DFT (r2SCAN) run on YTa3O6 in P-62m finished: net magnetic moment = 0.0 μB/atom
G₀W₀@r²SCAN run on trigonal Be2MgN2 in P-3m1, trigonal finished: theoretical least direct gap by G0W0 with spin-orbit coupling = 7.38 eV, theoretical excess of the least direct gap over the band gap by G0W0 with spin-orbit coupling = 1.16 eV
DFT (r2SCAN) run on tetragonal As2Mg2SeSn in I-4m2, tetragonal, (116) facet finished: surface energy = 0.6 J/m2
r²SCAN+rVV10 run on O1-NiO2 in P-3m1 finished: formation energy = -0.9 eV/atom
DFT (r2SCAN) run on tetragonal ScSeZn in P4/nmm, tetragonal finished: bulk modulus = 71 GPa
DFT (r2SCAN) run on cubic CoU in I213, cubic finished: shear modulus = 71 GPa, Young's modulus = 193 GPa
DFT (r2SCAN) run on orthorhombic CsGaP in Immm, orthorhombic finished: theoretical band gap = 0.0 eV
DFT (r2SCAN) run on tetragonal B2V in I41/amd, tetragonal finished: volume = 8 Å³/atom; vs observed: B2V (P6/mmm): volume 7.93 Å³/atom (295 K, diffraction)
DFT (r2SCAN) run on tetragonal MoSi4W in P4/mmm, tetragonal, (102) facet finished: surface energy = 2.5 J/m2
DFT (r2SCAN) run on orthorhombic As4InK in Pnma, orthorhombic finished: volume = 28 Å³/atom
r²SCAN+rVV10 run on orthorhombic GaSb in Pbcm, orthorhombic finished: shear modulus = 19 GPa, Young's modulus = 48 GPa; vs observed: GaSb (cubic, F-43m): Young's modulus 76 GPa (298 K); GaSb (phase not stated): shear modulus 34.2 GPa (isotropic average)
r²SCAN+U run on Zn10Ni3O16 in Cmce finished: net magnetic moment = 0.0 μB/atom